We ran PBE0 on trigonal ordered Ga<sub>0.5</sub>Al<sub>0.5</sub>N (space group P3m1) and found that its calculated energy band gap is 4.67 eV.

We ran GW (G0W0 from PBE) on orthorhombic Mg<sub>3</sub>PAs (space group Cmme) (-3% isotropic strain within the (100) plane) and found that its calculated energy band gap is 1.29 eV.

When NdOCl (space group P4/nmm) is calculated with DFT-PBEsol, the calculated energy band gap is 0.00 eV. Experiment gives NdOCl (P4/nmm) a band gap of 4.57 eV (nanostructure).

We ran HSE06@PBE on monoclinic ZrGe<sub>2</sub>SiO<sub>8</sub> (space group C2/m) and found that its calculated energy band gap is 4.14 eV.

When monoclinic InGa<sub>3</sub>Al<sub>2</sub>P<sub>6</sub> (space group Pm) (under uniaxial strain of +1.5% in the [010] direction) is calculated with GW (G0W0 from PBE), the calculated energy band gap is 2.16 eV.

We ran GW (G0W0 from LDA) on wurtzite aluminium phosphide (applied [11-20]–[0001] shear of +2.25%) and found that its calculated energy band gap is 2.74 eV. Experimentally, unstrained AlP (F-43m) has a band gap of 2.45 eV (300 K).

We ran DFT-r2SCAN on rhombohedral CaSrNF (space group R3m) (-0.5% isotropic strain within the (0001) plane) and found that its calculated energy band gap is 2.19 eV.

When PtHgO2 (space group P21/c) is calculated with DFT-PBEsol, the calculated energy band gap is 0.35 eV.